Simulation summary

compound & space group & case & functional & remark & result & lab value \\
\hline
fluorite-type LaH2 & Fm-3m & -1.5% biaxial strain in the (001) plane & GGA-PBEsol & - & atomic volume 14.4 Å3/atom & unstrained LaH2 (Fm-3m): volume 15.17 Å³/atom (diffraction) \\
beta-BiKS₂ & - & in the TlBiS₂ lattice & r²SCAN & doubtful & hole effective mass (harmonic mean over directions) 1.666 m_e & - \\
C & Fd-3m & +0.8% uniaxial strain along [001] & GGA-PBE & - & conduction-band effective mass 0.40 m_e & unstrained C (diamond, Fd-3m): electron mass 0.386 m_e (single crystal, conductivity, time-resolved cyclotron resonance) \\
Nb₂CuRu & P4/mmm, no. 123 & - & GGA-PBEsol & - & atomic volume 15.1 Å3/atom & - \\